First-principles data

Hf2ZrTi2N5 in No. 44, (100) biaxial strain, ε = +1.6%
functional: LDA
volume: 10.8 Å³/atom

potassium metatantalate in No. 221
functional: PBE
volume: 13.0 Å³/atom
observed: volume 12.69 Å³/atom (298 K, diffraction)

Cd4SnS3Te2 in No. 107, 1.5 GPa
functional: PBE
volume: 24.5 Å³/atom

W3Ge2Si4 in No. 139, (001) biaxial strain, ε = +1.5%
functional: PBEsol
volume: 14.2 Å³/atom

Mg4CePtAg2 in No. 166, ε_[11-20] = -1%, uniaxial
functional: PET-OMat-S (machine-learned potential)
volume: 22.4 Å³/atom

In4AlNP4 in R3m
functional: GFN1-xTB (tight binding)
volume: 23.8 Å³/atom

Hf2ZrNbO8 in No. 111
functional: SevenNet-0 (machine-learned potential)
volume: 11.3 Å³/atom

Sr2HfSnO6 in No. 225, 6 GPa
functional: PET-MAD-S 1.6 (machine-learned potential)
volume: 13.2 Å³/atom